Simulation summary

DFT (PBEsol) predicts that S substituting for O (site 4 of 4) in YScNb2O8 (space group C2) (1 in 16) has a theoretical max. energy gap near EF of 2.488 eV and a theoretical E_gap (HOMO-LUMO) of 2.488 eV. HSE06 hybrid DFT gives an Y₄Zn₃Al(101̄0) slab (space group R3̄m, #166) (t_film = 5.8 Å) a DOS near EF (about ±0.2 eV) of 0.701 states/eV per atom. DFT (PBEsol) predicts that Ca₄PtAu (space group P4/mmm, #123) (remark: without LO-TO splitting) has an ω_max(Γ) of 215 1/cm. r2SCAN meta-GGA gives a sheet of NiCuC4N4 a CBM depth below vacuum of 5.0 eV. HSE06 hybrid DFT predicts that a MgAgBi(001) slab (space group P4/nmm, #129) (t_film = 13.7 Å) has a theoretical energy band gap of 0.0 eV. TPSSh gives Rh substituting for Si in 2H-SiC (space group P63mc) (1 in 36) a theoretical E_gap (HOMO-LUMO) of 0.000 eV. AM05 predicts that ScAuSn (space group P6̄2m, #189) has a theoretical energy band gap of 0.0 eV. DFT-LDA gives a MgZn₂(001) slab (space group C2/c, #15) (t_film = 12.1 Å) a DOS near EF (about ±0.2 eV) of 0.276 states/eV per atom. DFT (PBEsol) predicts that a Sb_P center in CdSiP₂ (space group I4̄2d, #122) (1 out of 16) has a substitutional energy of 1.0 eV. DFT-LDA predicts that Tl substituting for Al in Ag7Al (space group Fm-3m) (1 in 4) (remark: doubtful) has a DOS near EF (about ±0.4 eV) of 0.260 states/eV per atom. r2SCAN meta-GGA gives LaPtPd₄ (space group Cmmm, #65) a θD from elastic constants of 276.9 K. PBEsol+DMFT predicts that cubic BaNbO₃ has a maximum long-time d-shell magnetic moment in the paramagnetic phase of 0.194 Bohr magnetons and a largest instantaneous d-shell magnetic moment of 1.488 Bohr magnetons. MS1 gives a sheet of YInI6 (space group C2) (2 layers) an ionization energy of 6.7 eV. r2SCAN+D3(BJ) predicts that Ta2PdSe6 (space group C2/m) has an a-axis lattice constant of 12.56 Å, a unit cell dimension b of 3.382 Å and a lattice parameter c of 10.48 Å. In the lab, it shows a = 12.418, b = 3.369, c = 10.395 Å (layered monoclinic, single crystal, 100 K, synchrotron single-crystal XRD, on the paper's own axes). HSE06 hybrid DFT gives a Sn₄SbP₂(101̄1) slab (space group R3̄m, #166) (t_film = 10.5 Å) a theoretical energy band gap of 0.0 eV. BLYP+D3(BJ) predicts that a Sn_As center (next to 1 Cs, 3 K and 7 Rb) in CsRb₃K₂As₂ (space group P3m1, #156) (1 out of 8) has a theoretical E_gap (HOMO-LUMO) of 0.000 eV.